| crystal | space group | case | theory | remark | result | expt. |
|---|---|---|---|---|---|---|
| hexagonal AgCuFe2O4 | P-6m2, #187 | - | PET-OMat-S (machine-learned potential) | - | c44 31.92 GPa; VRH Poisson's ratio 0.271 | - |
| orthorhombic PbCu2O3 | Cmmm, #65 | with the lattice vectors of BaCu2O3 | r2SCAN meta-GGA | doubtful: a control may not isolate what it is meant to, or may not be quite as described; without LO-TO splitting | highest Γ-point phonon frequency 600 cm^-1 | - |
| cubic Ti4BN3 | Pm-3m, #221 | - | DFT-LDA | - | density of electronic states g(E) within roughly 0.2 eV on either side of the Fermi level 0.352 states/eV per atom; arithmetic mean of the Voigt and Reuss shear moduli 197.3 GPa; E_VRH 482.1 GPa; c11 603.0 GPa; c12 131.5 GPa; c44 175.2 GPa | - |
| rhombohedral Be2Zn3S2Te3 | R3m, #160 | - | DFT (PBEsol) | doubtful | static dielectric constant 10.8 | - |
| Nb3Au | Pm-3n | -1.5% biaxial strain in the (111) plane | DFT (PBEsol) | without LO-TO splitting | highest Γ-point phonon frequency 245 cm^-1 | - |
| orthorhombic MgZn3O4 | Cmmm, #65 | uniaxial [100] strain of -2.4% | optB88-vdW | - | theoretical VBM–CBM gap 1.50 eV | MgZn3O4 (alloy, P63mc): band gap 3.83 eV (film, optical absorption) |
| rhombohedral Mg2RuGa3 | R-3m, #166 | - | DFT-LDA | - | average volume per atom 15.8 Å³/atom | - |
| PbMg3TeSSe2 | Cm | - | DFT (PBEsol) | - | arithmetic mean of the Voigt and Reuss shear moduli 10.30 GPa; E_VRH 27.99 GPa; VRH Poisson's ratio 0.358; longitudinal wave velocity of the polycrystalline aggregate 3.269 km/s; speed of sound (shear waves, polycrystal) 1.537 km/s | - |